Simulation summary

[SevenNet-0 (machine-learned potential)] NbZrN₂ (Pmmn, #59): E − E(Pmma ordering) = -9.381 meV atom⁻¹
[DFT-PBE] L10 HgPd, +4.5% (001) biaxial strain: lattice strain perpendicular to the (001) planes = -7.867 %
[DFT (LDA)] Si₂CSn (R3m, #160), external pressure of 2 GPa: calculated bandgap energy = 0.00 eV
[SCAN] ThGeSe (I4/mmm, #139), uniaxially strained by +2.4% along [100] (remark: doubtful): average DOS within approximately ±0.2 eV of the Fermi level = 0.145 states/eV per atom
[DFT-PBEsol] ilmenite-type manganese metastannate, +1.5% (0001) biaxial strain: V/N = 12.1 A^3/atom; vs measured: unstrained MnSnO3 (R-3): volume 12.02 Å³/atom (diffraction)
[DFT (LDA)] NbTaLi₂O₆ (R3, #146): calculated bandgap energy = 3.47 eV
[PBEsol+D3(BJ)] ordered In₀.₅Ga₀.₅N (P3m1, #156), P3m1-type order, 12% pairs of dissimilar atoms (remark: doubtful: it includes the strain energy of another functional's geometry): energy per atom referenced to the P3m1-ordered phase with 25% unlike pairs = -0.172 meV atom⁻¹
[rev-vdW-DF2] ZnSnSSe (P6̄m2, #187), external pressure of 2 GPa: lattice constant a = 3.833 Å, unit-cell parameter c = 16.66 Å, mass density = 4.622 g/cc, average nearest-neighbor distance = 2.474 Å, minimum first-shell distance around S = 2.224 Å, largest S–ligand distance in the first coordination shell = 2.224 Å
[PET-MAD-S 1.6 (machine-learned potential)] trigonal Te (P3121): C44 = 22.63 GPa, ν_VRH = 0.303, polycrystalline longitudinal elastic wave velocity v_l = 2.214 km s⁻¹, v_t (polycrystal) = 1.178 km s⁻¹, elastic-constant Debye temperature T_D = 118.1 K; vs measured: C44 31.4 GPa (trigonal, single crystal), Poisson's ratio 0.33 (hexagonal), longitudinal speed of sound 2610 m/s, transverse speed of sound 1.41 km/s (polycrystal, 98% dense, ultrasonic pulse-echo), Debye temperature 153.15 K
[EAM (force field)] fluorite-type Al2Cu (Fm-3m): lowest zone-center optical phonon frequency (negative if imaginary) = 223.2 cm-1
[DFT-PBEsol] TaLi₇O₆ (R3, #146), uniaxially strained by -0.75% along [11̄00]: V/N = 9.2 A^3/atom
[DFT-PBEsol] orthorhombic dinickel silicide: average DOS within approximately ±0.4 eV of the Fermi level = 0.416 states/eV per atom
[DFT (LDA)] SbFeO₃ (R3m, #160), uniaxially strained by +3% along [11̄00]: average DOS within approximately ±0.2 eV of the Fermi level = 0.679 states/eV per atom, spin polarization around the Fermi energy = -69.37 %, maximum local spin moment = 2.168 μ_B, E_strain = 4.701 meV atom⁻¹, uniaxial stress σ (positive in tension) = 4.572 GPa
[PET-OMAD-S (machine-learned potential)] InAgK₄H₈ (Cmmm, #65): enthalpy of formation = 0.01 eV atom⁻¹
[PBE+U] NiFeTl₂O₄ (C2/c, #15): net magnetization = 0.00 μB/atom
[DFT-PBEsol] YSi₂ (yttrium disilicide) (P6/mmm, #191): mass density = 4.317 g/cc, average nearest-neighbor distance = 2.585 Å, lattice constant a = 4.075 Å, unit-cell parameter c = 3.881 Å, ⟨d⟩ from the Si site to its 3 NNs = 2.353 Å; vs measured: density 4.265 g/cm³ (hexagonal, X-ray), a = 3.85, c = 4.14 Å (diffraction)
[DFT-PBEsol] ScInS₃, ultrathin sheet: average nearest-neighbor distance = 2.530 Å, out-of-plane distance between the outermost atoms = 5.911 Å, lattice constant a = 3.738 Å, first-shell ⟨d⟩ at the S site = 2.625 Å
[DFT-PBEsol] Ga₂In₂As₃Sb (Cm, #8): V/N = 26.8 A^3/atom
[DFT-PBE] Ga₂Zn₂Au (Ccc2, #37), -0.5% (010) biaxial strain (remark: doubtful): mean in-plane stress σ_∥ (positive = tensile) = -0.406 GPa
[DFT (LDA)] MoSSe (P6₃mc, #186) (remark: doubtful: it includes the strain energy of another functional's geometry): E − E(P6̄m2 ordering) = -7.103 meV atom⁻¹
[Stillinger-Weber (force field)] CdHgZn2Se4 (P3m1): V/N = 25.2 A^3/atom
[PBE+D3(BJ)] Zn₂CdMgO₄ (P3m1, #156), -1.5% (0001) biaxial strain: average electron effective mass = 0.17 m0
[rev-vdW-DF2] AlB2-type titanium diboride (remark: without LO-TO splitting): top zone-centre optical mode = 884 cm-1
[DFT (r2SCAN)] ordered WGe₀.₅Si₁.₅ (P2/m, #10): V/N = 13.8 A^3/atom
[MACE-MPA-0 (machine-learned potential)] CrTiC (R3m, #160): enthalpy of formation = -0.36 eV atom⁻¹
[AM05] Al₂NiAg (P6̄m2, #187): V/N = 14.1 A^3/atom
[DFT (r2SCAN)] Co₂Fe₂N (P4/mmm, #123), +0.8% (001) biaxial strain: net magnetization = 1.77 μB/atom
[DFT-PBEsol] HfZr4V2N7 (Cm), +2% biaxial strain in the (001) plane, other dimensions held: average nearest-neighbor distance = 2.159 Å, minimum first-shell distance around Hf = 2.165 Å, largest Hf–ligand distance in the first coordination shell = 2.354 Å
[DFT-PBEsol] Au10InBi (C2): V/N = 18.4 A^3/atom
[DFT-PBE] L12 Pd3Fe (Pm-3m) (remark: doubtful): mean Fermi velocity ⟨v_F⟩ = 2.906 10⁵ m/s
[DFT (LDA)] AlIn₂PSb₂ (I4̄m2, #119): C33 = 83.00 GPa, C44 = 36.98 GPa, ν_VRH = 0.281, Vickers hardness (empirical model) = 4.367 GPa, polycrystalline longitudinal elastic wave velocity v_l = 4.314 km s⁻¹, v_t (polycrystal) = 2.381 km s⁻¹
[DFT-PBEsol] MoTiSi₄ (Amm2, #38), +2.4% (100) biaxial strain: lattice constant a = 3.490 Å, lattice parameter b = 3.542 Å, unit-cell parameter c = 13.81 Å, mass density = 4.984 g/cc, average nearest-neighbor distance = 2.492 Å, minimum first-shell distance around Mo = 2.596 Å